At the DFT-LDA level, wurtzite MgSe (ε = +1.5% along [11-20], all other strain components zero) shows a calculated band gap of 2.46 eV. Experimentally, unstrained MgSe (zincblende, F-43m) has a band gap of 4.0 eV.

At the PBEsol+DMFT level, intermetallic MoMn4 [I4/m, #87] shows a calculated band gap of 0.00 eV.

At the hybrid DFT (HSE06) level, In2GaSbAs2 [Imm2, #44] shows a calculated band gap of 0.44 eV.

According to HISS+SOC, Ba3BeN2Se [P4/mmm] has a calculated band gap of 1.06 eV.

At the r2SCANh+SOC level, the strontium tin oxide Sr2SnO4 [Cmce, #64] (pressure: 2.5 GPa) shows a calculated band gap of 4.78 eV. In the lab, Sr2SnO4 (Cmce) at ambient pressure shows an optical gap of 4.6 eV (roughly, at an unstated temperature, by optical absorption).

At the DFT-LDA level, Zr2SiGeO8 [I-4m2] shows a calculated band gap of 4.77 eV.

According to HISS, the copper zirconium sulfide Cu4ZrS4 [I-42m, #121] has a calculated band gap of 3.20 eV.

At the DFT (r2SCAN) level, intermetallic Ir4Ni [Immm, #71] shows a calculated band gap of 0.00 eV.

At the hybrid DFT (HSE06) level, intermetallic NbIrCo4 [F-43m, #216] shows a calculated band gap of 0.00 eV.

At the r2SCAN+rVV10+SOC level, HfZrSnSe5Te [Cm, #8] (remark: doubtful: the gap is so narrow that the bands may be crossed or inverted) shows a calculated band gap of 0.06 eV.

At the DFT (r2SCAN) level, the barium platinum selenide BaPtSe [P63/mmc, #194] shows a calculated band gap of 0.00 eV.

At the hybrid DFT (HSE06) level, the rubidium bromide RbBr3 [P-1, #2] shows a calculated band gap of 2.72 eV.

According to evGW0@r2SCAN, the strontium bismuth oxide SrBi2O4 [R-3m, #166] (+1.5% uniaxial deformation along [11-20]) has a calculated band gap of 3.25 eV.

At the hybrid DFT (HSE06) level, the vanadium niobium tantalum carbide VNb2TaC4 [Pmmm, #47] shows a calculated band gap of 0.00 eV.

According to TASK, Pb4SSe2Te [P4/mmm, #123] ((001) in-plane biaxial strain of -1%) has a calculated band gap of 0.86 eV.

According to hybrid DFT (HSE06), HfTi2Mg [P4/mmm] has a calculated band gap of 0.00 eV.

At the hybrid DFT (HSE06) level, Ga3VO7 [R3m] (+2% biaxial strain in the (11-20) plane) shows a calculated band gap of 4.96 eV.

At the TASK level, NaSe [P-1] (on the lattice of NaS) shows a calculated band gap of 1.68 eV.

At the r2SCAN+D3(BJ)+SOC level, Cs2ThCl4Br2 [C2/m, #12] shows a calculated band gap of 4.75 eV.

According to hybrid DFT (HSE06), HfNbN2 [P63/mmc] has a calculated band gap of 0.00 eV.

According to DFT (r2SCAN), the indium gallium phosphide In2GaP3 [I-4m2, #119] ((001) in-plane biaxial strain of -2.25%) has a calculated band gap of 1.30 eV.

According to hybrid DFT (HSE06), PbSnSeS [Pmm2, #25] ((100)-plane biaxial strain: +3%, cell clamped out of plane) has a calculated band gap of 0.28 eV.

According to GW (G0W0@r2SCAN), MgGa4As4Se [R3m, #160] (at the lattice parameters of MgAl4As4Se) has a calculated band gap of 1.37 eV.

According to DFT (r2SCAN), intermetallic Li3Ga [Fm-3m, #225] ((110) in-plane biaxial strain of -1.2%) has a calculated band gap of 0.00 eV.

At the hybrid DFT (HSE06) level, the magnesium zinc selenide MgZnSe2 [P-4m2, #115] (superlattice, 2/2 stacking) shows a calculated band gap of 2.93 eV.

At the r2SCAN0 level, SrSbBiO6 [P312, #149] (+1.5% uniaxial deformation along [11-20]) shows a calculated band gap of 4.22 eV.

At the DFT (r2SCAN) level, intermetallic PdCu4 [I4/m, #87] (+2.25% uniaxial deformation along [001]) shows a calculated band gap of 0.00 eV.

According to HSE12, TaAu [P4/mmm] (on the lattice of TaPt) has a calculated band gap of 0.00 eV.

According to DFT (PBEsol), the magnesium cadmium telluride MgCdTe2 [P-4m2, #115] has a calculated band gap of 1.42 eV.

According to PBE0, the indium aluminum antimonide InAl3Sb4 [Pmm2, #25] (+1.6% uniaxial deformation along [100]) has a calculated band gap of 2.04 eV.

At the DFT (PBEsol) level, the strontium lead telluride SrPb5Te6 [C2/m, #12] shows a calculated band gap of 0.99 eV.

According to DD-RSH-CAM, the potassium silver aluminum sulfide KAgAl2S4 [I-42m, #121] has a calculated band gap of 3.64 eV.